Simulation summary

vdW-DF2 predicts that MgRuCuZn (space group Pmmm) ((001) plane strained biaxially by +3.6%) has a D(E) averaged from about 0.2 eV below to about 0.2 eV above E_F of 0.553 states/eV per atom, an average Fermi velocity of 3.459 10⁵ m/s, an E_strain of 19.68 meV/atom and a mean in-plane stress σ_∥ (positive = tensile) of 5.330 GPa.
SevenNet-l3i5 (machine-learned potential) predicts that CuNi (space group Pmma) has a bulk modulus B_0 of 155 GPa.
HSE06 predicts that Nb5TaC3N3 (space group P3m1) has a D(E) averaged from about 0.4 eV below to about 0.4 eV above E_F of 0.394 states/eV per atom.
SG4 predicts that V₂Ta₃W₂C₇ (space group R3m) has a D(E) averaged from about 0.4 eV below to about 0.4 eV above E_F of 0.464 states/eV per atom.
HSE06 predicts that Pd₄Ni₄Pt (space group I4/mmm) has a D(E) averaged from about 0.2 eV below to about 0.2 eV above E_F of 0.392 states/eV per atom, a spin polarization near E_F of -46.89 % and a maximum local spin moment of 1.199 μ_B.
PBEsol gives ZrNb₂MoB₄ (space group R3̄m) an E_form of -0.53 eV atom⁻¹.
LDA gives YAu₃Si₂ (space group P6/mmm) a lowest zone-centre optic mode frequency (negative when imaginary) of -58.12 cm^-1.
r2SCAN predicts that BaSrBi4O12 (space group C2/m) (-0.8% biaxial strain in the (001) plane) has a largest Bi–ligand distance in the first coordination shell of 2.132 Å and a perpendicular strain ε_⊥ along the (001) normal of 0.878 %.
r2SCAN gives Rb2MnFeC6N6 (space group Fm-3m) a net magnetization of 0.06 Bohr magnetons per atom.
r2SCAN predicts that BaTi₂O₅ (space group C2/m) (at 8 gigapascals) has an electron effective mass m* of 0.90 m0.
r2SCAN gives Hf2RuPdP2 (space group Ama2) an E_form of -0.87 eV atom⁻¹.
As measured, unstrained Ag3In (Pm-3m) has a volume of 17.79 Å³/atom (diffraction). BLYP gives Ag3In (space group I4/mmm) (+1.6% uniaxial strain along [001]) a mean atomic volume of 20.7 Å³ per atom.
rev-vdW-DF2 predicts that NbSn₂S₃Se₃ (space group R3) (at 4 gigapascals) has a mean atomic volume of 22.2 Å³ per atom.
MS-B86bl gives Cu6MgGe (space group Amm2) (remark: doubtful: it includes the strain energy of another functional's geometry) an energy difference ΔE with respect to the P4/mmm ordered configuration of 5.107 meV/atom.
r2SCAN gives Sr₅TaSb₃O₁₅ (space group P3m1) a mean atomic volume of 13.4 Å³ per atom.
PBEsol predicts that an isolated sheet of InF has an ionisation energy of 4.83 eV.
SevenNet-0 (machine-learned potential) gives Ti7Mo (space group P4/mmm) (remark: doubtful: it relaxed to a cell whose proportions differ from the given one's by over 8%) a polycrystalline shear modulus in the Voigt-Reuss-Hill approximation of 18.23 GPa, a VRH-averaged elastic modulus E of 52.02 GPa, a stiffness matrix element C11 of 146.1 GPa, a stiffness matrix element C12 of 112.3 GPa, a stiffness matrix element C13 of 108.7 GPa and a stiffness matrix element C33 of 122.4 GPa.
r2SCAN predicts that MgNbCo₂ (space group Fm3̄m) has a volumetric mass density of 7.163 g/cm^3, a nearest-neighbor distance averaged over all atoms of 2.606 Å, a unit-cell edge length a of 6.018 Å and an average nearest-neighbor distance at the 8-coordinate Nb site of 2.606 Å.
LDA gives an isolated sheet of SnInBiTe₄ (uniaxial strain ε_xx = +3%, x ∥ shortest lattice vector) (remark: doubtful) an ionisation energy of 5.24 eV.
HSE06 gives NaTiPO₅ (space group C2/c) an E_form of -2.75 eV atom⁻¹.
r2SCAN gives Y₂Hf₃TiRh₆ (space group I4mm) a mean atomic volume of 17.8 Å³ per atom.
PBEsol predicts that Cd3PbSe4 (space group Pm-3m) (on the lattice of Cd3PbS4) has a Poisson's ratio (Hill) of 0.351, a longitudinal wave velocity of the polycrystalline aggregate of 4.329 km s⁻¹, a transverse wave speed c_T in a polycrystalline solid of 2.074 km s⁻¹ and an elastic Debye temperature θ_D of 250.9 K.
PBEsol predicts that MgScBi (space group P4/nmm) has an E_form of -0.43 eV atom⁻¹.
PBEsol predicts that BaAg₂InSe₄ (space group I4̄2m) (remark: without LO-TO splitting) has a highest phonon wavenumber at q = 0 (without LO–TO splitting) of 203 cm^-1.